Task: estimate the DFT (PBEsol) result for monoclinic gallium(III) oxide ((100) plane strained biaxially by +3%).
Answer: longest distance from Ga to its first shell of neighbours 2.136 Å and strain normal to the (100) plane -3.598 %

Q: What does DFT (PBEsol) give for Li2ZrF6 (P-31m) (+0.5% biaxial strain in the (0001) plane)?
A: The energy relative to the unstrained cell is 0.150 meV/atom and the mean in-plane stress, positive in tension is 0.453 GPa.

Task: estimate the DFT (r2SCAN) result for WMoO6 (Pmm2).
Answer: calculated smallest direct gap 1.003 eV

Q: What does PET-MAD-S 1.6 (machine-learned potential) give for Al$_3$AsGa$_3$P$_5$ (Pmm2)?
A: The volume is 21 Å³/atom.

Task: estimate the MACE-MPA-0 (machine-learned potential) result for FeRu (P4/nmm).
Answer: volume 13 Å³/atom

Task: estimate the DFT (PBEsol) result for C15 Be$_2$Ta (at a pressure of 9 GPa).
Answer: density of states within about 0.2 eV of the Fermi level 0.640 states/eV per atom

Q: What does DFT (PBE) give for ordered Si$_{2.5}$Ge$_{0.5}$P$_4$ (Cc) (remark: doubtful)?
A: The hole mass (harmonic mean over directions) is 2.082 m_e.

Q: What does SCAN give for VN (vanadium nitride) (P6$_3$mc) ((0001) plane strained biaxially by +1.5%)?
A: The volume is 11 Å³/atom.
When unstrained VN (Fm-3m) is measured, the volume is 8.82 Å³/atom (293 K, diffraction).